DFT results

SnGe$_3$C$_2$ (Cm), under 2 GPa
functional: PBEsol
V/N: 16.0 Å³ per atom

Hg$_5$S$_4$Se (I4/mmm)
functional: PBEsol
V/N: 20.8 Å³ per atom

silicon(IV) sulfide (Pnnm)
functional: LDA
V/N: 16.3 Å³ per atom
measured: SiS2 (I-42d): volume = 21.34 Å³/atom (diffraction)

ZnGa2GeN4 (I-42m), +4.5% biaxial strain in the (001) plane
functional: PET-MAD-S 1.6+D3(BJ) (machine-learned potential)
V/N: 11.6 Å³ per atom

HfZrVN3 (P63mc)
functional: PBEsol
V/N: 10.5 Å³ per atom

TaCoIr2 (I-4m2)
functional: HSE06
V/N: 13.9 Å³ per atom

Cd3Zn3S2Se4 (P3m1), -1.6% uniaxial strain along [1-100]
functional: HSE06
V/N: 24.7 Å³ per atom

AsSeCl (C2/m), under 1 GPa
functional: LDA
V/N: 22.5 Å³ per atom

TiRuNiAl (F$\bar{4}$3m)
functional: HISS
V/N: 13.0 Å³ per atom

LiLaS$_2$ (R$\bar{3}$m)
functional: HSE06
V/N: 23.0 Å³ per atom

Sc$_4$Zr$_2$In$_2$ON (I4/mmm)
functional: PBEsol
V/N: 17.3 Å³ per atom

Ge$_3$Si$_3$C$_2$ (Pmm2), under 3 GPa
functional: GFN1-xTB (tight binding)
V/N: 16.7 Å³ per atom